Q: What does rev-vdW-DF2 give for InGa$_{3}$Se$_{3}$S (P3m1, No. 156) (at a pressure of 3 GPa)?
A: The atomic volume is 23 Å3/atom.

Measurements on CsPbI3 (Pnma) find a volume of 47.46 Å³/atom (295 K, diffraction).
Task: estimate the PET-OMAD-S+D3(BJ) (machine-learned potential) result for α-CsPbI$_{3}$ (Pm$\bar{3}$m, No. 221).
Answer: atomic volume 46 Å3/atom